With r²SCAN, we obtain for Ta3S4 in P-3m1 an E$_f$ of -0.98 eV/atom. With r²SCAN, we obtain for the (001) surface of Co5Ga in C2/m an electron work function of 4.44 eV. Calculations on Sc5Sb4S in R-3m with r2SCAN+rVV10 yield an average volume per atom of 23.5 Å³ per atom. Calculations on cadmium metagermanate ilmenite (11-23) with r2SCAN+rVV10 yield a surface energy σ of 1.18 J/m2. With r2SCAN+U, we obtain for SrMn$_2$F$_6$ in Pnma, #62 a theoretical smallest direct band-gap energy E$_g$,dir of 4.17 eV and a theoretical energy gap including spin-orbit interaction of 4.11 eV. Calculations on the (01-12) surface of ZrRh36Sn23 in R3 with r²SCAN yield a surface energy σ of 1.54 J/m2. With r²SCAN, we obtain for a neutral N vacancy in MgGa2SnN4 in Pmn21 (remark: unsure) a change in total cell magnetization due to one vacancy of 0.00 μ_B. Calculations on CuAlSnS$_4$ in Imma, #74 with r2SCAN+rVV10 yield a modulus of rigidity (G) of 45 GPa and an elastic modulus of 116 GPa. Calculations on Ti$_2$Ni$_3$Ir$_3$ in Pmmm, #47 with r2SCAN+rVV10 yield a largest atomic magnetic moment of 0.33 μ_B, a volume magnetization μ$_{0M}$ of 0.10 T, a Fermi-level spin polarization magnitude of 18 % and an energetic preference for ferromagnetism over the lowest-lying alternative ordering of 4 meV per magnetic atom. With r²SCAN, we obtain for ScZr$_3$N$_4$ in Pm-3m, #221 a compression modulus of 253 GPa. Calculations on AgZn$_2$AlTe$_4$ in I-42m, #121 with r2SCAN+rVV10 yield an average volume per atom of 29.2 Å³ per atom. With r2SCAN+rVV10, we obtain for Ni$_2$Te in P4/nmm, #129 a magnetic moment of 0.00 μ_B/atom. Calculations on antimony(III) azide (101) in P-1, #2 with r2SCAN+rVV10 yield a surface energy σ of 0.22 J/m2. With r²SCAN, we obtain for K$_2$ZnGeSe$_4$ in I-42m, #121 an E$_f$ of -0.97 eV/atom. Calculations on the (010) surface of NaSbBr4 in P2/c with r2SCAN+rVV10 yield a surface energy σ of 0.15 J/m2. Calculations on Tl2(IO3)3 in P-1 with r²SCAN yield a hole polaron level above the VBM of 1.87 eV and an energy gain upon hole self-trapping of 0.833 eV. With r2SCAN+rVV10, we obtain for La$_3$Ni$_4$P$_4$ in Immm, #71 a modulus of rigidity (G) of 73 GPa and an elastic modulus of 183 GPa. With r²SCAN, we obtain for Li$_{24}$AuNb$_7$O$_{32}$ in R3m, #160 an average volume per atom of 9.3 Å³ per atom. With r²SCAN, we obtain for the point defect Br$_{i}$ in SrPr$_4$Sn$_{15}$ in P4/mmm, #123 (remark: with one Sn atom pushed out of its site) a volume occupied by a single inserted Br atom of 64.2 Å^3. Calculations on L12 Cu3Au in Pm-3m with r²SCAN yield a compression modulus of 161 GPa. Experiment gives it a bulk modulus of 152 GPa. Calculations on PbS$_3$ in P2$_1$/m, #11 with HSE yield a theoretical smallest direct band-gap energy E$_g$,dir of 0.69 eV. With r²SCAN, we obtain for indium(II) selenide in I4/mmm, #139 an average volume per atom of 25.0 Å³ per atom. With r²SCAN, we obtain for TlNi$_3$S$_3$ in R-3, #148 a density of 6.04 g/cc, an energy above the lowest-energy combination of other phases of 57 meV atom⁻¹, a cohesive energy per atom of 3.97 eV/atom and an electronic DOS g(E$_F$) of 0.62 per eV per atom. Calculations on Ni$_2$BiS in Pmma, #51 with r2SCAN+rVV10 yield a density of 8.48 g/cc, an energy above the lowest-energy combination of other phases of 48 meV atom⁻¹, a cohesive energy per atom of 4.11 eV/atom and an electronic DOS g(E$_F$) of 0.54 per eV per atom.